Simulation summary

r²SCAN predicts that InBPSb in R3m (at 6 GPa) has a lowest optical-branch frequency at the BZ center (negative for an imaginary mode) of 63.04 1/cm.

GGA-PBEsol gives orthorhombic O4SiSn in Cmmm (+2.4% biaxial strain in the (001) plane) a lowest optical-branch frequency at the BZ center (negative for an imaginary mode) of 149.1 1/cm.

GGA-PBEsol predicts that orthorhombic Co3FeMn2Ni6 in Pmm2 has an electronic density of states near the Fermi level (within about 0.4 eV) of 1.122 states/eV per atom, a spin polarisation near the Fermi level of -17.78 % and a largest local magnetic moment (spin contribution) of 3.105 Bohr magnetons.

GFN1-xTB (tight binding) gives trigonal AlGa5N6 in P3m1 (+2.4% biaxial strain in the (0001) plane) a total energy per atom referenced to zero strain of 9.373 meV/atom and an average in-plane normal stress (+ tensile, − compressive) of 4.639 GPa.

GGA-PBEsol predicts that orthorhombic Co3MoPd2Si3 in Amm2 has a volume per atom of 12 Å³ per atom.

In the lab, Pt (Fm-3m) shows a shear modulus of 64 GPa (fcc), a Young's modulus of 167 GPa (thin rod), a C11 of 346.7 GPa (fcc, 298 K) and a C12 of 250.7 GPa (single crystal, 300 K). GGA-PBEsol predicts that fcc Pt has an electronic density of states near the Fermi level (within about 0.2 eV) of 1.786 states/eV per atom, an average electron speed at the Fermi level of 4.307 10⁵ m/s, a G_Hill of 68.08 GPa, a VRH Young's modulus of 189.4 GPa, a second-order elastic constant C11 of 360.8 GPa and a second-order elastic constant C12 of 255.3 GPa.

GGA-PBEsol gives trigonal AlO3Y in P3m1 (at 6 GPa) (remark: without LO-TO splitting) an ω_max(Γ) of 719 1/cm.

EAM (force field) gives Ni3Fe in R-3m (-3.6% uniaxial strain along [0001]) a total energy per atom referenced to zero strain of 13.54 meV/atom and a uniaxial tensile stress (negative in compression) of -10.94 GPa.

GGA-PBE predicts that Fe2CoCu in P2/m has a net spin moment of 1.7 μB per atom.

MEAM (force field) gives rock-salt TiN in Fm-3m (+4.5% shear strain between [001] and [110]) (remark: without LO-TO splitting) an ω_max(Γ) of 547 1/cm.

PET-MAD-S 1.6 (machine-learned potential) gives monoclinic F8InK4Li in C2/m a G_Hill of 19.70 GPa, a VRH Young's modulus of 49.44 GPa, a ν (Hill average) of 0.255, a longitudinal sound velocity v_l (polycrystalline) of 4.366 km/s, an aggregate shear-wave velocity V_S of 2.505 km/s and a Θ_D (elastic) of 327.1 K.

HSE predicts that MoSTe in P-3m1 (-3% biaxial strain in the (0001) plane) has a calculated E_gap of 0.4 eV.

GGA-PBE gives orthorhombic HfSi2 in Immm (remark: without LO-TO splitting) an ω_max(Γ) of 275 1/cm.

PBE+D3(BJ) gives monoclinic MoSeTe in P2_1/m (+0.8% biaxial strain in the (001) plane) an electronic density of states near the Fermi level (within about 0.4 eV) of 0.366 states/eV per atom, a total energy per atom referenced to zero strain of 1.333 meV/atom and an average in-plane normal stress (+ tensile, − compressive) of 1.179 GPa.

Experiment gives GeO2 (rutile, P42/mnm) at ambient pressure a band gap of 4.68 eV. GGA-PBEsol predicts that rutile GeO2 in P4_2/mnm (at 9 GPa) has a calculated smallest direct gap of 2.009 eV.

PET-OMAD-S (machine-learned potential) predicts that HfFeSe in F-43m (+2.4% uniaxial strain along [111], other dimensions held) has a total energy per atom referenced to zero strain of 5.530 meV/atom and a uniaxial tensile stress (negative in compression) of 4.613 GPa.

DFT-LDA predicts that hexagonal Al2CuNi3 in P-6m2 has an electronic density of states near the Fermi level (within about 0.2 eV) of 0.448 states/eV per atom.

WC predicts that Al4P3As in Amm2 (on the lattice of Al4P3Sb) has a harmonic mean of the directional hole effective masses of 0.270 m_0.

Experimentally, unstrained W2B (I4/mcm) has a volume of 12.26 Å³/atom (diffraction). PET-OMat-S (machine-learned potential) gives W2B in I4/mcm (-2% biaxial strain in the (001) plane) a volume per atom of 12 Å³ per atom.

GGA-PBEsol predicts that rhombohedral MgNi4S6 in R-3 (-1% uniaxial strain along [0001]) has a volume per atom of 14 Å³ per atom.

GFN1-xTB (tight binding) gives cubic As3In4P in P-43m a H_V (empirical estimate) of 1.900 GPa, a longitudinal sound velocity v_l (polycrystalline) of 3.694 km/s, an aggregate shear-wave velocity V_S of 1.532 km/s and a Θ_D (elastic) of 170.6 K.

Tersoff (force field) gives rhombohedral Ge3Si2 in R3m (+3% biaxial strain in the (100) plane) a volume per atom of 23 Å³ per atom.

MACE-MPA-0 (machine-learned potential) predicts that monoclinic HfN6TiZr4 in Cm (-2.4% biaxial strain in the (100) plane) has a total energy per atom referenced to zero strain of 20.23 meV/atom and an average in-plane normal stress (+ tensile, − compressive) of -12.11 GPa.

GGA-PBE predicts that cubic Fe4N in Pm-3m (+0.5% uniaxial strain along [001]) (remark: doubtful) has a total energy per atom referenced to zero strain of 0.173 meV/atom and a uniaxial tensile stress (negative in compression) of 0.410 GPa.